Computed values

| Crystal | Space group | System | measured | Theory | Remark | Result |
|---|---|---|---|---|---|---|
| Ba₂NiFe₁₀Sn₂O₂₂ | #164 | 300 K | - | r²SCAN+U | - | median free path of the heat carriers 49 nm; median v_g of heat-carrying phonons 2.9 km s⁻¹; median heat-carrier lifetime 13 ps |
| BaSr₂As₄ | #43 | - | - | r²SCAN+rVV10 and r²SCAN | - | electron Fröhlich coupling constant 0.869; binding energy of the electron polaron 17 meV; electron polaron mass 0.59 m_0; average energy of the polar longitudinal-optic modes 19 meV |
| Cu2MgSiS4 | Pmn21 | electrons | - | r²SCAN + SOC | - | Seebeck coefficient at 900 K and a carrier concentration of 1e+18 cm⁻³ -660 μV K⁻¹; Seebeck coefficient at 900 K and a carrier concentration of 1e+19 cm⁻³ -465 μV K⁻¹; Seebeck coefficient at 900 K and a carrier concentration of 1e+20 cm⁻³ -286 μV K⁻¹; Seebeck coefficient at 900 K and a carrier concentration of 1e+21 cm⁻³ -133 μV K⁻¹ |
| Zn3GaRhO6 | R3m | - | - | r²SCAN | signs depend on the cell's orientation | e15 component of the piezoelectric stress tensor -0.12 C/m2; e22 component of the piezoelectric stress tensor 0.08 C/m2; e31 component of the piezoelectric stress tensor -0.11 C/m2; e33 component of the piezoelectric stress tensor 0.29 C/m2 |
| BaCaMgAs₂ | #36 | - | - | r²SCAN+rVV10 | - | single-axis rms displacement u_rms (Ba, 0 K) 0.042 Å; single-axis rms displacement u_rms (Ca, 0 K) 0.052 Å; single-axis rms displacement u_rms (Mg, 0 K) 0.058 Å; single-axis rms displacement u_rms (As, 0 K) 0.044 Å |
| MnV₂O₄ | #88 | - | - | r²SCAN+U | - | formation enthalpy -2.42 eV per atom |
| SnI₂ (stannous iodide) | #12 | conduction-band electrons | - | r²SCAN + SOC | - | Seebeck coefficient at 600 K and a carrier concentration of 1e+18 cm⁻³ -547 μV K⁻¹; Seebeck coefficient at 600 K and a carrier concentration of 1e+19 cm⁻³ -353 μV K⁻¹; Seebeck coefficient at 600 K and a carrier concentration of 1e+20 cm⁻³ -193 μV K⁻¹; Seebeck coefficient at 600 K and a carrier concentration of 1e+21 cm⁻³ -62 μV K⁻¹ |
| CsBO₂ (caesium metaborate) | #167 | - | - | r²SCAN | - | root-mean-square displacement of cesium along the c axis at 298 K 0.179 Å; rms displacement of Cs perpendicular to c at 298 K 0.157 Å; root-mean-square displacement of boron along the c axis at 298 K 0.173 Å; rms displacement of B perpendicular to c at 298 K 0.125 Å; root-mean-square displacement of oxygen along the c axis at 298 K 0.215 Å; rms displacement of O perpendicular to c at 298 K 0.131 Å |
| B6O | Cmcm | - | - | r²SCAN | - | electron Fröhlich coupling constant 0.125; binding energy of the electron polaron 15 meV; electron polaron mass 0.36 m_0; Frohlich coupling strength for holes 0.183; hole-polaron binding energy E_b 23 meV; hole-polaron mass m_pol 0.64 m_0 |
| In₃Te₂Se | #139 | - | - | r²SCAN+rVV10 | - | volume 28.1 Å³ per atom |
| GaSe (gallium monoselenide) | #12 | 300 K | GaSe (P-6m2): thermal conductivity = 16.2 W/(m K) (single crystal, in the basal plane, 300 K, read from curves of Guseinov & Rasulov 1966) | r²SCAN+rVV10 | - | κ_lat 7.8 W/(m K); isotopically pure lattice thermal conductivity 8.0 W/(m K); lattice thermal conductivity κ_L for 100 nm grains 4.2 W/(m K); lattice thermal diffusivity α_L 4.9 mm²/s; C_V/V 1.58 MJ/(m³ K); heat-capacity-weighted relative anharmonic linewidth (% of phonon frequency) 0.74 |
| Ca₃MgFe₂(CO₃)₆ | #2 | 300 K | - | r²SCAN+U | - | a-axis lattice thermal conductivity 4.2 W/(m K); lattice thermal conductivity along [010] 4.1 W/(m K); lattice thermal conductivity along the c axis 3.4 W/(m K) |